First-principles data

* CuInSb in Fmmm: GGA-PBEsol bulk modulus K 74 GPa
* rhombohedral Zn$_5$SSe$_3$Te in R3m: SevenNet-l3i5 (machine-learned potential) bulk modulus K 56 GPa
* trigonal Pd-Au-In compound Pd$_2$AuIn$_3$ in P$\bar{3}$m1: BEEF-vdW bulk modulus K 81 GPa
* orthorhombic W-Mo-Ir-Pt compound WMoIrPt in Pmmm: SevenNet-l3i5 (machine-learned potential) bulk modulus K 308 GPa
* hexagonal hafnium molybdenum boride HfMoB$_4$ in P6/mmm: r²SCAN bulk modulus K 287 GPa
* cubic barium titanium tantalum oxide Ba$_2$TiTaO$_6$ in Fm$\bar{3}$m: PET-OMAD-S (machine-learned potential) bulk modulus K 169 GPa
* monoclinic SrN$_3$Cl in P2$_1$/m: SevenNet-0 (machine-learned potential) bulk modulus K 33 GPa
* tetragonal Ti-Hf-Ru compound Ti$_4$HfRu in P4/mmm: HSE bulk modulus K 139 GPa
* orthorhombic Mo-Sn-Pb compound MoSnPb in Ima2: HSE bulk modulus K 122 GPa
* zircon VScO$_4$: r²SCAN bulk modulus K 164 GPa; vs measured: bulk modulus = 178 GPa (zircon, 300 K, high-pressure powder XRD)
* InGa3Al2P2As4 in P1: GFN1-xTB (tight binding) bulk modulus K 63 GPa
* hexagonal lanthanum copper silicide LaCu$_2$Si$_3$ in P6/mmm: MACE-MPA-0 (machine-learned potential) bulk modulus K 94 GPa